First-principles data

As measured, Li8PbO6 (R-3) at ambient pressure has a volume of 9.24 Å³/atom (diffraction). According to LAK, rhombohedral octalithium plumbate (#148) (at a pressure of 2.5 GPa) has a volume of 9 Å3/atom.

At the PBEsol level, ScGaO3 (Pm-3m) shows an electronic DOS in a window of about ±0.2 eV centered on the Fermi energy of 0.964 states/eV per atom, an isotropic shear modulus μ (Hill approximation) of 17.94 GPa, a VRH Young's modulus of 51.26 GPa, an elastic constant C11 of 231.2 GPa, an elastic constant C12 of 64.80 GPa and an elastic constant C44 of 1.16 GPa.

At the PBE level, HgZnSe2 (P3m1) (at 1 GPa) shows a cell parameter a of 4.191 Å, a length of lattice vector c of 6.968 Å, a mass per unit volume of 6.642 g/cc, a mean NN distance of 2.530 Å and a mean distance between the zinc site and the 4 closest atoms of 2.513 Å.

At the PET-OMat-S (machine-learned potential) level, tetragonal Ru8CuAl7 (#139) shows an isotropic shear modulus μ (Hill approximation) of 96.81 GPa, a VRH Young's modulus of 249.5 GPa, an elastic constant C11 of 346.7 GPa, an elastic constant C12 of 88.88 GPa, an elastic constant C13 of 154.6 GPa and an elastic constant C33 of 282.2 GPa.

At the PBEsol level, rhombohedral Pb3HgSe4 (#166) shows a heat of formation of -0.4 eV per atom.

At the GLLB-SC level, hexagonal ZrSiC2 (#186) (under biaxial strain of -3% in the (0001) plane) shows a theoretical electronic band gap of 1.6 eV.

At the PBE+D3(BJ) level, tetragonal Fe2PBr (#99) (AFM, alternating (001) planes) shows a cell parameter a of 3.480 Å, a length of lattice vector c of 5.815 Å, a mass per unit volume of 5.247 g/cc and a mean NN distance of 2.337 Å.

At the PBEsol level, rhombohedral HfSn3S8 (#166) (under biaxial strain of +1.5% in the (0001) plane) shows an E(ε) − E(0) of 2.549 meV/atom and a mean in-plane stress (negative in compression) of 1.311 GPa.

Experiment gives Mg2VO4 (spinel, Fd-3m) a density of 3.66 g/cm³ (X-ray density). Experiment gives Mg2VO4 (inverse spinel, Fd-3m) a = 8.39 Å. At the r2SCAN level, cubic Mg2VO4 (#227) (ferromagnetic) shows a cell parameter a of 8.322 Å, a mass per unit volume of 3.770 g/cc and a mean NN distance of 1.891 Å.

According to PBE, Sr2ZnMoO6 (Fm-3m) (at 4.5 GPa) has a cell parameter a of 7.935 Å, a mass per unit volume of 5.750 g/cc, a mean NN distance of 2.105 Å and a mean distance between the zinc site and the 6 closest atoms of 2.056 Å.

In the lab, Mg0.5Zn0.5O (alloy) shows a band gap of 4.5 eV (film). At the PBE level, trigonal MgZnO2 (#156) (ordered, space group P3m1, 38% unlike pairs) shows a theoretical electronic band gap of 1.5 eV.

According to PET-MAD-S 1.6 (machine-learned potential), SnSi2 (I-4m2) (remark: without LO-TO splitting) has a top zone-centre optical mode of 442 1/cm.

In experiments on unstrained Ga2O3 (α (corundum), R-3c), the smallest direct gap is 5.3 eV. According to HSE06@PBE, α-gallium(III) oxide (#167) (-2% [0001] uniaxial strain) has a theoretical minimum direct band gap of 4.624 eV.

At the MACE-MPA-0 (machine-learned potential) level, Zr4VCr2N7 (C2/m) shows a heat of formation of -1.2 eV per atom.

According to PBEsol, hexagonal Pd2CoNi (#187) has a volume of 13 Å3/atom.

Measurements on LuPd3 (Pm-3m) find a = 4.029 Å (diffraction). At the PBEsol level, AuCu3-type LuPd3 shows a cell parameter a of 4.006 Å, a mass per unit volume of 12.77 g/cc and a mean NN distance of 2.833 Å.